First-principles data

Experimentally, MnGa4 (Im-3m) has an ordered moment of 0.8 μB (for Mn, at 1.5 K, by neutron powder diffraction, on a polycrystal).
Task: estimate the OFR2 result for cubic MnGa4 (Im-3m) (ε_biax = +2% in the (001) plane).
Answer: average DOS within approximately ±0.4 eV of the Fermi level 0.309 states/eV per atom and max. atomic spin moment ms 1.524 μ_B

Task: estimate the r2SCAN+rVV10 result for rhombohedral Zr6CN5 (R32).
Answer: average DOS within approximately ±0.4 eV of the Fermi level 0.564 states/eV per atom